According to PBE0, Na2ZnSn2S6 (space group Fdd2) (on the r2SCAN+rVV10 structure) has a calculated least direct gap of 3.52 eV. In experiments on Na2ZnSn2S6 (Fdd2), the band gap is 2.71 eV (orthorhombic).
At the vdW-DF2 level, MgCu2-type CeAl2 shows a net moment of 0.36 μB per atom.
At the B3LYP level, Ni3(BO3)2 (space group Pnnm) shows a static permittivity of 7.9.
According to rev-vdW-DF2, terbium iron garnet (Tb3Fe5O12) has a lattice constant a of 12.358 Å. Experiment gives Tb3Fe5O12 (Ia-3d) a = 12.45 Å (garnet).
At the r2SCAN+D3 level, tetragonal TlS (space group I4/mcm) shows a volume of 26.0 Å³ per atom. Measurements on it find a volume of 25.76 Å³/atom (diffraction).
According to vdW-DF2, zinc-blende CdTe (space group F-43m) has a lattice constant a of 6.803 Å. As measured, CdTe (F-43m) has a = 6.481 Å.
According to HSEsol, Mg2Si (space group Fm-3m) has a calculated least direct gap of 2.56 eV. Experimentally, it has a smallest direct gap of 2.27 eV (antifluorite, E0 transition at k = 0, tentative assignment, electroreflectance).
According to rVV10, C15 HfZn2 has a volume of 16.7 Å³ per atom. As measured, it has a volume of 16.34 Å³/atom (diffraction).